ReTe2Cl12 (space group P-1) by hybrid DFT (HSE06) -> max. atomic spin moment ms 2.550 μB
LaCuTa₂O₇Cl (space group P4/mmm, tetragonal) by HSE12s -> max. atomic spin moment ms 0.839 μB [experimental value: LaCuTa2O7Cl (phase not stated): ordered moment = 0.69 μB (for Cu, neutron diffraction)]
inverse spinel iron(II,III) oxide, +1.5% shear strain between [110] and [001] by DFT (r2SCAN) -> max. atomic spin moment ms 3.822 μB [experimental value: unstrained Fe3O4 (Fd-3m): ordered moment = 3.6 μB (single crystal, for Fe, 298 K, B (octahedral) site, possibly 1.2% Ti, room temperature uncertain)]
Ba2FeF6 (space group I4/mmm), spins alternating (101) planes by hybrid DFT (HSE06) -> max. atomic spin moment ms 3.705 μB [experimental value: Ba2FeF6 (I4/mmm): ordered moment = 3.46 μB (for Fe, 4.2 K)]
VNbTaO6 (space group P42nm), spins alternating (001) planes by DFT (r2SCAN) -> max. atomic spin moment ms 2.339 μB, energy difference E − EFM (reference initialized as FM) 1.04 meV per V atom
MnSe2 (space group P-3m1), spins parallel by hybrid DFT (HSE06) -> max. atomic spin moment ms 3.715 μB [experimental value: MnSe2 (cubic, Pa-3): ordered moment = 5 μB (for Mn, 4.2 K)]
Ru₂FeAl (space group Fm3̄m, cubic), spins up-up-down-down by WC -> max. atomic spin moment ms 2.581 μB
alpha-nickel molybdate, +2.4% biaxial strain in the (100) plane by v2-sregTM -> max. atomic spin moment ms 1.631 μB [experimental value: unstrained NiMoO4 (C2/m): ordered moment = 1.45 μB (for Ni, 1.5 K, neutron powder diffraction)]
Dy2Si2O7 (space group C2/m) by MS1 -> max. atomic spin moment ms 4.792 μB
Pt2Zr2MoWS12 (space group C2) by TASK -> max. atomic spin moment ms 2.119 μB
FeTaNbO₆ (space group Cm, monoclinic), spins parallel by DFT (LDA) -> max. atomic spin moment ms 3.514 μB
SrMnCl₄ (space group P2/m, monoclinic) by M11 -> max. atomic spin moment ms 4.788 μB
Ba₂PrRuO₆ (space group P4/mmm, tetragonal), P4/mmm order with 67% unlike pairs by hybrid DFT (HSE06) -> max. atomic spin moment ms 1.530 μB [experimental value: Ba2PrRuO6 (P21/c): ordered moment = 2.2 μB (powder, for Pr, 7 K, neutron diffraction)]
V2W3O12 (space group Pbcn) by DFT (r2SCAN) -> max. atomic spin moment ms 1.565 μB
Rb₂NiCl₅ (space group I4mm, tetragonal) by r2SCAN+SOC -> max. atomic spin moment ms 0.839 μB, highest atom-resolved orbital moment mL in absolute value 0.020 μB
Ag₂MoBr₆ (space group R3̄, rhombohedral), +1% uniaxial strain along [11-20] by hybrid DFT (HSE06) -> max. atomic spin moment ms 1.856 μB